DFT results

LaCN2I (P21/m)
functional: HSE06+BSE
n(589 nm) with excitonic effects: 2.474

Mg4SeTe3 (P-4m2)
functional: PET-MAD-S 1.6 (machine-learned potential)
κl,avg (300 K): 11.54 W/mK
in-plane (⊥ c) lattice thermal conductivity at 300 K: 12.21 W/mK
lattice thermal conductivity parallel to c (300 K): 10.22 W/mK
lattice thermal conductivity (κxx + κyy + κzz)/3 at 300 K with one isotope per element: 12.19 W/mK

ZnSiN2 (R3m)
functional: MACE-MPA-0 (machine-learned potential)
G_VRH: 86.74 GPa
E_VRH: 221.0 GPa
single-crystal elastic constant C11: 294.4 GPa
single-crystal elastic constant C12: 105.5 GPa
single-crystal elastic constant C13: 75.38 GPa
single-crystal elastic constant C33: 367.9 GPa

MoPt (P4/mmm)
functional: r2SCAN
remark: without LO-TO splitting
highest-frequency Γ mode without LO–TO splitting: 188 cm^-1

CdZn2S2Te (Imm2)
functional: HSE06
theoretical Eg: 1.48 eV

3R-molybdenum(IV) selenide, under uniaxial strain of +1% in the [1-100] direction
functional: r2SCAN+D3(BJ)
remark: without LO-TO splitting
highest-frequency Γ mode without LO–TO splitting: 353 cm^-1
observed: MoSe2 (2H, P63/mmc): highest zone-centre phonon 353 cm⁻¹ (few layers, film, 2 layers, 300 K, confocal Raman)

Ga3AlPAs3 (P3m1)
functional: PBEsol
average volume per atom: 22.0 Å3/atom

Ir3Ru (Imm2)
functional: HSEsol+SOC
electronic DOS in a window of about ±0.4 eV centered on the Fermi energy: 0.825 states/eV per atom
ΔH_mix from the P63/mmc end members Ru and Ir: -59.13 meV per atom

K2AuLiS2 (C2/m)
functional: EV93
one-third of the trace of the high-frequency dielectric tensor: 3.340
directionally averaged long-wavelength refractive index: 1.827

BaAg2MoS4 (I222)
functional: HSE06
remark: not the ground state
enthalpy of formation: -0.83 eV atom⁻¹

Ti2TaGe3 (Pmmm)
functional: PBEsol
average volume per atom: 15.6 Å3/atom

Sr4BaTe5 (I4/mmm)
functional: mBEEF
average volume per atom: 39.8 Å3/atom